Compound & Space group & System & Method & Theoretical band gap [eV] & experiment \\
\hline
orthorhombic KNaCa$_{2}$Gd$_{4}$Al$_{2}$Ti$_{2}$O$_{16}$ & Cmm2 & - & r2SCAN meta-GGA & 2.58 & - \\
tetragonal BaGa$_{2}$Si$_{2}$Se$_{8}$ & P422 & - & r2SCAN+rVV10 & 2.18 & - \\
tetragonal MgZnTe$_{2}$ & P$\bar{4}$m2 & - & HSE06 hybrid DFT & 2.55 & - \\
monoclinic CsMg$_{5}$H$_{11}$ & P2$_{1}$ & - & HSE06 hybrid DFT & 3.91 & - \\
CsLaMgTe2S & Cmc21, no. 36 & - & HSE06 hybrid DFT & 2.92 & - \\
tetragonal Ac$_{2}$O$_{3}$ & P4$_{2}$/nmc & - & HSE06 hybrid DFT & 3.66 & - \\
triclinic Zn$_{8}$RhGe$_{6}$AsO$_{24}$ & P$\bar{1}$ & non-spin-polarized & r2SCANh & 2.53 & - \\
tetragonal AgPH$_{2}$S & P4$_{1}$ & - & r2SCANh & 2.70 & - \\
monoclinic Ag$_{3}$TaF$_{8}$ & C2/c & - & HSE06 hybrid DFT & 4.11 & - \\
orthorhombic In$_{3}$Al$_{2}$P$_{5}$ & Imm2 & - & HSE06 hybrid DFT & 2.26 & In3Al2P5 (alloy, P63mc): band gap = 2.23 eV (nanostructure, 300 K, photoluminescence) \\
tetragonal Tl$_{5}$Ga$_{11}$O$_{24}$ & I4$_{1}$22 & non-spin-polarized & r2SCAN meta-GGA & 1.09 & - \\
trigonal In$_{4}$Sb$_{2}$S$_{9}$ & P$\bar{3}$c1 & - & DD-r2SCANH with spin-orbit coupling & 1.51 & - \\
tetragonal MgIn$_{5}$ & I4/mcm & - & r2SCAN+rVV10 & 0.00 & - \\
tetragonal NaAlSiO$_{4}$ & I$\bar{4}$ & - & HSE06 hybrid DFT & 6.79 & - \\
orthorhombic Cs$_{2}$WO$_{4}$ & Pnma & - & HSE06 hybrid DFT & 6.56 & - \\
tetragonal InAlF$_{4}$ & I4/mcm & - & HSE06 hybrid DFT & 3.73 & - \\
Ti4Nb2ZnSb & Pmmm & - & r2SCAN+rVV10 & 0.00 & - \\
tetragonal MgAg$_{6}$In & P4/mmm & - & r2SCAN meta-GGA & 0.00 & - \\
orthorhombic TlAsO$_{4}$ & Cmcm & - & r2SCAN+rVV10 & 1.11 & - \\
Ta7V7MoPoO40 & Cm & - & r2SCANh & 3.46 & - \\
hexagonal MgHgO$_{2}$ & P6$_{3}$/mmc & - & HSE06 hybrid DFT & 3.19 & - \\
trigonal MnCo$_{6}$Ir$_{2}$ & P$\bar{3}$1m & - & r2SCAN meta-GGA & 0.00 & - \\
orthorhombic BaSb$_{2}$Te$_{4}$ & Cmcm & - & HSE06 hybrid DFT & 0.43 & - \\
Cs2MnReN4 & Cmc21 & - & r2SCAN meta-GGA & 0.30 & - \\